cadmium telluride
functional: LDA
remark: without LO-TO splitting
highest phonon wavenumber at q = 0 (without LO–TO splitting): 151 1/cm
experiment: highest zone-centre phonon 141 cm⁻¹ (Raman scattering)

SnReS4 [P3m1], at 1 GPa
functional: rev-vdW-DF2
ΔV/V: -2.595 %

Ti2SSe3, sheet
functional: LDA
remark: doubtful
workfunction: 5.64 eV

CoCu2Ni [P3m1]
functional: PET-OMat-S (machine-learned potential)
bulk modulus K: 167 GPa

WCoGe [P-62m]
functional: PET-OMat-S (machine-learned potential)
bulk modulus K: 227 GPa

Ba2ZrTiO6 [P4/mmm], under biaxial strain of -0.5% in the (110) plane
functional: PBE
calculated energy band gap: 2.23 eV
experiment: unstrained Ba2ZrTiO6 (alloy, Pm-3m): band gap 3.3 eV (diffuse reflectance)

NbWS4 [P-6m2], +4.5% equibiaxial strain in (0001), other strain components zero
functional: GFN1-xTB (tight binding)
calculated energy band gap: 0.00 eV

Rb5AgSe3 [P-62m]
functional: PBE
formation energy: -0.84 eV atom⁻¹

ordered Ga0.5Al0.5P [P-4m2], -1.5% uniaxial strain parallel to [100]
functional: PBEsol
lowest optical-branch frequency at the BZ center (negative for an imaginary mode): 114.7 1/cm
one-third of the trace of the high-frequency dielectric tensor: 9.434

Ge7Si [Pmm2], +1.5% biaxial strain in the (100) plane
functional: PBEsol
lattice parameter a: 3.975 angstrom
lattice parameter b: 8.117 angstrom
cell length c: 5.728 angstrom
density ρ: 4.820 g/cm^3
mean distance to the closest neighbouring atom: 2.451 angstrom
minimum first-shell distance around Si: 2.432 angstrom

IrPdSi2 [P21/m]
functional: LDA
formation energy: -0.71 eV atom⁻¹

MgZnO2 [P3m1], +0.5% biaxial strain in the (0001) plane
functional: SevenNet-l3i5 (machine-learned potential)
E_strain: 0.370 meV per atom
half-trace of the in-plane stress tensor (compression negative): 0.957 GPa

tetragonal tungsten disilicide, under biaxial strain of -2.4% in the (001) plane
functional: PBE
calculated energy band gap: 0.00 eV
experiment: WSi2 (hexagonal, P6222): band gap 0.4 eV (film, from temperature dependence of resistivity, resistivity versus temperature)

Ba5NiSn3O12 [P31m]
functional: PBE+U
formation energy: -2.47 eV atom⁻¹

L21 FeCo2In, +1% uniaxial strain parallel to [111]
functional: PBE
net magnetic moment μ: 1.28 μB per atom

EuB2C2 [P42/mmc]
functional: PBE+U
formation energy: -0.18 eV atom⁻¹

Li2TiMoO6 [R3]
functional: SCAN
remark: doubtful: it includes the strain energy of another functional's geometry
formation energy: -2.64 eV atom⁻¹

cubic perovskite strontium stannate
functional: SevenNet-l3i5 (machine-learned potential)
formation energy: -2.17 eV atom⁻¹

Cd2Mg3Se2Te3 [Cm]
functional: SevenNet-l3i5 (machine-learned potential)
bulk modulus K: 35 GPa

Rb2BiNbO6 [Fm-3m]
functional: PBEsol
ν_VRH: 0.214
vL (polycrystal): 6.393 km s⁻¹
speed of sound (shear waves, polycrystal): 3.857 km s⁻¹
Debye temperature ΘD from the average sound velocity: 527.3 K

CuAu-I ordered In0.5Ga0.5As
functional: PBE
remark: doubtful
elastic modulus C44: 39.22 GPa
ν_VRH: 0.272
empirical Vickers hardness estimate: 4.366 GPa
vL (polycrystal): 4.205 km s⁻¹
speed of sound (shear waves, polycrystal): 2.355 km s⁻¹
Debye temperature ΘD from the average sound velocity: 261.3 K

brucite (H2MgO2)
functional: rVV10
elastic modulus C33: 76.49 GPa
elastic modulus C44: 28.53 GPa
ν_VRH: 0.210
experiment: C33 46.3 GPa (brucite, trigonal, single crystal, 300 K, Brillouin scattering), C44 21.7 GPa (brucite, trigonal, single crystal, 300 K, Brillouin scattering)

Bi3SbS3Te3, two-dimensional structure, isotropic in-plane strain of -1%
functional: HSE06@PBE
remark: doubtful
E_vac − E_VBM: 5.94 eV

lithium tantalate [Pnma]
functional: MACE-MPA-0 (machine-learned potential)
atomic volume: 10.9 Å³ per atom
experiment: LiTaO3 (R3c): volume 10.57 Å³/atom (293 K, diffraction)